First-principles data

At the DFT-LDA level, an atomically thin sheet of SnSSe (remark: without LO-TO splitting) shows a highest-frequency Γ mode without LO–TO splitting of 341 cm-1.
According to GGA-PBEsol, AgIn2Sn2 (I4/mmm) has a mean density of states in a window of roughly ±0.2 eV centred on E_F of 0.412 states/eV per atom.
According to GGA-PBEsol, CuAl5 (P-3m1) (-3% uniaxial strain along [0001]) (remark: without LO-TO splitting) has a highest-frequency Γ mode without LO–TO splitting of 346 cm-1.
According to GGA-PBE, PbSiBi2 (P3m1) (remark: doubtful) has a mean density of states in a window of roughly ±0.2 eV centred on E_F of 0.272 states/eV per atom.
As measured, InSe (C2/m) has a bulk modulus of 44 GPa (equation-of-state fit). At the PET-OMat-S+D3(BJ) (machine-learned potential) level, monoclinic indium(II) selenide (C2/m) shows a compression modulus of 26 GPa.
Measurements on SnSe (Pnma) find a formation enthalpy of -88.6 kJ/mol. According to rev-vdW-DF2, alpha-SnSe (Pnma) has a ΔE_f of -0.5 eV per atom.
At the GW (G₀W₀@PBE) level, ordered Hf₀.₇₅Zr₀.₂₅O₂ (P4̄m2) shows a calculated E_g of 6.0 eV.
According to DFT-LDA, an atomically thin sheet of BiSbS₃ (-1.5% in-plane uniaxial strain perpendicular to the shortest lattice vector) (remark: doubtful) has an IP of 6.0 eV.
At the PET-OMat-S (machine-learned potential) level, NiCoHf₂Si₂ (R3m) shows a shear modulus (VRH average) of 74.10 GPa, a Hill-averaged Young's modulus of 191.2 GPa, an elastic stiffness coefficient c11 of 246.0 GPa, an elastic stiffness coefficient c12 of 101.0 GPa, an elastic stiffness coefficient c13 of 108.1 GPa and an elastic stiffness coefficient c33 of 241.9 GPa.
As measured, Ag2O (Pn-3m) has a volume of 17.98 Å³/atom (diffraction). At the GGA-PBEsol level, cubic argentous oxide (Pn3̄m) shows a volume of 17 Å3/atom.
At the GGA-PBEsol level, ZrTi7Si8 (Pmmm) shows a mean density of states in a window of roughly ±0.4 eV centred on E_F of 0.593 states/eV per atom.
According to DFT-LDA, Sn₂In₃Ag₃ (Pmm2) (under 1 GPa) has a mean density of states in a window of roughly ±0.2 eV centred on E_F of 0.351 states/eV per atom.